CrZrN₂ in P4/mmm, No. 123 was studied in LDA, where its D(E) averaged from about 0.2 eV below to about 0.2 eV above E_F equals 0.387 states/eV per atom, its mean magnitude of the group velocity on the Fermi surface equals 5.339 10⁵ m/s, its spin polarisation near the Fermi level equals 21.67 % and its largest single-site spin moment (m_max) equals 2.539 μB. RuPtNi₂Ge₄ in Pm, No. 6 ((001) biaxial strain, ε = +1.2%) was studied in r2SCAN, where its D(E) averaged from about 0.2 eV below to about 0.2 eV above E_F equals 0.268 states/eV per atom. Within PBEsol, ditungsten nitride in I4₁/amd, No. 141 is found to have a D(E) averaged from about 0.2 eV below to about 0.2 eV above E_F of 0.564 states/eV per atom. RuSi in Fm-3m was studied in SCAN (remark: doubtful), where its D(E) averaged from about 0.2 eV below to about 0.2 eV above E_F equals 0.315 states/eV per atom. Within PBEsol, Nb₂Ru₄CuAl₃ in Amm2, No. 38 is found to have a D(E) averaged from about 0.2 eV below to about 0.2 eV above E_F of 0.529 states/eV per atom. PtCu₄ in R3̄m, No. 166 was studied in WC, where its D(E) averaged from about 0.2 eV below to about 0.2 eV above E_F equals 0.329 states/eV per atom. Within r2SCAN, Ga₃PBiSb in P3m1, No. 156 is found to have a D(E) averaged from about 0.2 eV below to about 0.2 eV above E_F of 0.078 states/eV per atom. Within PBE, Nb2C in P-3m1 (+0.5% biaxial strain in the (0001) plane) is found to have a D(E) averaged from about 0.2 eV below to about 0.2 eV above E_F of 0.499 states/eV per atom, a strain-induced change in total energy of 1.076 meV/atom and a ⟨σ_∥⟩ (tension positive) of 2.276 GPa. Within LDA, Sr2LaNbO6 in P4/mmm is found to have a D(E) averaged from about 0.2 eV below to about 0.2 eV above E_F of 0.187 states/eV per atom. Within vdW-DF-C09, FeCoPtNi in Pmm2, No. 25 is found to have a D(E) averaged from about 0.2 eV below to about 0.2 eV above E_F of 1.036 states/eV per atom, a mean magnitude of the group velocity on the Fermi surface of 2.765 10⁵ m/s, a spin polarisation near the Fermi level of -59.71 % and a largest single-site spin moment (m_max) of 2.717 μB. Sr2TiTaO6 in P4/mmm (-1.5% uniaxial strain along [100]) was studied in PBE, where its D(E) averaged from about 0.2 eV below to about 0.2 eV above E_F equals 0.217 states/eV per atom, its strain-induced change in total energy equals 3.101 meV/atom and its stress along the uniaxial loading direction (positive for tension) equals -5.066 GPa. ReSSe in R3m, No. 160 was studied in r²SCAN+rVV10, where its D(E) averaged from about 0.2 eV below to about 0.2 eV above E_F equals 0.665 states/eV per atom and its mean magnitude of the group velocity on the Fermi surface equals 3.669 10⁵ m/s. AgZn in Pm3̄m, No. 221 (in the unit cell of CuZn) was studied in r2SCAN, where its D(E) averaged from about 0.2 eV below to about 0.2 eV above E_F equals 0.206 states/eV per atom and its mean magnitude of the group velocity on the Fermi surface equals 15.44 10⁵ m/s. Within PBE, ordered W₀.₅Mo₀.₅C in Pmm2, No. 25 is found to have a D(E) averaged from about 0.2 eV below to about 0.2 eV above E_F of 0.186 states/eV per atom and a mean magnitude of the group velocity on the Fermi surface of 5.052 10⁵ m/s. Within PBE, Ni₃Ga in Pm3̄m, No. 221 is found to have a D(E) averaged from about 0.2 eV below to about 0.2 eV above E_F of 0.872 states/eV per atom, a mean magnitude of the group velocity on the Fermi surface of 2.437 10⁵ m/s, a spin polarisation near the Fermi level of -44.59 % and a largest single-site spin moment (m_max) of 0.285 μB. Within MS2, B2 NiAl in Pm-3m is found to have a D(E) averaged from about 0.2 eV below to about 0.2 eV above E_F of 0.411 states/eV per atom, a mean magnitude of the group velocity on the Fermi surface of 7.382 10⁵ m/s, an arithmetic mean of the Voigt and Reuss shear moduli of 81.86 GPa, a Hill Young's modulus E_H of 213.0 GPa, an elastic constant C11 of 229.0 GPa and an elastic constant C12 of 153.6 GPa. Measurements on NiAl (Pm-3m) find a shear modulus of 71.5 GPa (B2, 298 K), a Young's modulus of 193 GPa (polycrystal, 295 K), a C11 of 212 GPa and a C12 of 143.2 GPa (B2).